Computed values

CsSnBrI₂ perovskite (P4/mmm, tetragonal) by r2SCAN -> electron effective mass 0.09 m_e
beta-Ni₃Sb by PET-OMat-S (machine-learned potential) -> lowest optical phonon at the zone centre (negative if imaginary) 160.5 cm⁻¹
RuCoPtSi₆ (P3m1, trigonal) by PET-OMat-S (machine-learned potential) -> formation energy -0.40 eV/atom
Mn₂Ni₃Au₃ (P4̄m2, tetragonal) by PBEsol -> largest spin moment on one atom 3.785 μB
NbMnSi (P6̄2m, hexagonal), (0001) biaxial strain, ε = +1.5% by PET-OMat-S (machine-learned potential) -> energy relative to the unstrained cell 4.016 meV/atom, mean in-plane stress, positive in tension 3.394 GPa
TiSn₃O₆ (P4/mmm, tetragonal) by PBEsol (remark: doubtful) -> electron effective mass 0.70 m_e
pyrite-type palladium diantimonide, uniaxial [110] strain of -2% by PBEsol -> volume 22.4 Å³/atom [experiment: unstrained PdSb2 (Pa-3): volume 22.51 Å³/atom (diffraction)]
RbNbF₃ (Pm3̄m, cubic), under uniaxial strain of +2.4% in the [110] direction, other dimensions fixed by PBE -> density of states within about 0.2 eV of the Fermi level 1.273 states/eV per atom, energy relative to the unstrained cell 1.854 meV/atom, uniaxial stress, positive in tension 1.782 GPa